Task: estimate the PBE result for ordered Ga₁.₅Al₀.₅O₃ in Cm (at 2.5 GPa).
Answer: average volume per atom 10.4 Å³ per atom

Q: What does HSE06 give for MgBi₂TiO₆ (magnesium bismuth titanium oxide) in R-3?
A: The calculated E_gap is 3.68 eV.

Q: What does PBEsol give for AgEuHfWO₆ in F-43m?
A: The ρ_calc is 9.353 g/cm^3, the mean nearest-neighbor separation is 2.127 angstrom, the lattice constant a is 7.990 angstrom and the average distance from the Ag site to its 12 nearest neighbors is 2.825 angstrom.

Q: What does r2SCAN give for V₂MoRu₃Si₃ (vanadium molybdenum ruthenium silicide) in Amm2?
A: The E_form is -0.45 eV/atom.

Q: What does PBE+D3(BJ) give for 1T-HfSe₂ (-0.75% biaxial strain in the (0001) plane)?
A: The frequency of the lowest Γ-point optical mode (negative values denote imaginary frequencies) is 99.72 cm⁻¹.

Task: estimate the PET-OMAD-S (machine-learned potential) result for YSc₂N₃ (yttrium scandium nitride) in P-3m1.
Answer: E − E(P2/m ordering) -16.98 meV/atom

Q: What does PBE give for YSc₃Al₂N₆ (yttrium scandium aluminum nitride) in C2 (+2% biaxial strain in the (001) plane)?
A: The average volume per atom is 11.5 Å³ per atom.

Q: What does LDA give for intermetallic Na₂Pt in P6₃/mmc?
A: The frequency of the lowest Γ-point optical mode (negative values denote imaginary frequencies) is -41.14 cm⁻¹.

Task: estimate the PBE result for HfZrN2F2 in P-4m2 (+1% uniaxial strain along [110]).
Answer: energy difference ΔE with respect to the unstrained lattice 1.052 meV/atom and σ_uniaxial (tensile > 0) 3.970 GPa

Q: What does PBEsol+U give for YTiO3 in Pm-3m (on the lattice of YAlO3)?
A: The density of states N(E) averaged over approximately EF ± 0.2 eV is 0.326 states/eV per atom and the maximum local spin moment is 0.000 μB.
Measurements on unstrained YTiO3 (Pnma) find an ordered moment of 0.753 μB (for Ti, 2 K, neutron powder diffraction).

Q: What does rev-vdW-DF2 give for ordered PbS₀.₅Se₀.₅ in P4/nmm?
A: The average volume per atom is 27.9 Å³ per atom.

Q: What does EAM (force field) give for Fe2CoPt in Pmm2 (+1.6% biaxial strain in the (001) plane) (remark: doubtful: it relaxed to a cell whose proportions differ from the given one's by over 8%)?
A: The average volume per atom is 11.8 Å³ per atom.

Task: estimate the PBE result for NaCu3F7 in C2/c (-4.5% biaxial strain in the (010) plane, other dimensions held) (remark: doubtful: the cells may be in different spin or electronic states, so their differences needn't come from the stated change).
Answer: maximum local spin moment 0.686 μB and energy difference ΔE with respect to the unstrained lattice 33.65 meV/atom

Task: estimate the PBE result for Sr₂TiCrO₆ (strontium titanium chromium oxide) in P4/mmm.
Answer: total magnetic moment per atom 0.20 μB/atom

Task: estimate the RPBE result for PtPd₄NiSi₃ (platinum palladium nickel silicide) in Pm.
Answer: E_form -0.56 eV/atom

Q: What does MACE-MPA-0 (machine-learned potential) give for ordered Mg₀.₂Zn₀.₈O in I-4?
A: The average volume per atom is 12.4 Å³ per atom.

Task: estimate the PBEsol result for intermetallic TiWRu₂ in P4/mmm.
Answer: frequency of the lowest Γ-point optical mode (negative values denote imaginary frequencies) 130.0 cm⁻¹

Q: What does PET-OMat-S+D3(BJ) (machine-learned potential) give for YTaO4 in P21 (+2.4% biaxial strain in the (001) plane, other dimensions held)?
A: The energy difference ΔE with respect to the unstrained lattice is 18.70 meV/atom and the mean in-plane stress σ∥ (positive = tensile) is 9.771 GPa.

Q: What does CHGNet 0.3.0 (machine-learned potential) give for Ge3Si5 in Amm2 (+4.5% biaxial strain in the (001) plane) (remark: without LO-TO splitting)?
A: The highest-frequency Γ mode without LO–TO splitting is 379 cm⁻¹.

Task: estimate the CHGNet 0.3.0 (machine-learned potential) result for ordered Hg₀.₂₅Zn₀.₇₅S in P-4m2 (+2.4% biaxial strain in the (001) plane, other dimensions held).
Answer: frequency of the lowest Γ-point optical mode (negative values denote imaginary frequencies) 31.72 cm⁻¹

Task: estimate the r2SCAN result for ordered Sn₀.₅Si₀.₅O₂ in Pc.
Answer: shortest bond length from O to its first coordination sphere 1.623 angstrom and distance from O to its farthest first-shell neighbor 1.629 angstrom

Q: What does PBEsol give for MnSnNP in P3m1 (+0.5% uniaxial strain along [1-100])?
A: The density of states N(E) averaged over approximately EF ± 0.2 eV is 0.511 states/eV per atom, the Fermi-surface average of vF is 3.075 10⁵ m/s, the spin polarization around the Fermi energy is -26.19 %, the maximum local spin moment is 2.010 μB, the energy difference ΔE with respect to the unstrained lattice is 0.115 meV/atom and the σ_uniaxial (tensile > 0) is 0.474 GPa.

Task: estimate the r2SCAN result for TaWAs₂ (tantalum tungsten arsenide) in Pmm2 (-3.6% biaxial strain in the (100) plane) (remark: without LO-TO splitting).
Answer: highest-frequency Γ mode without LO–TO splitting 293 cm⁻¹

Task: estimate the PBE result for Ru₂Nb₃N₅ (ruthenium niobium nitride) in R-3m (at 6 GPa).
Answer: relative change in volume ΔV/V0 -2.221 %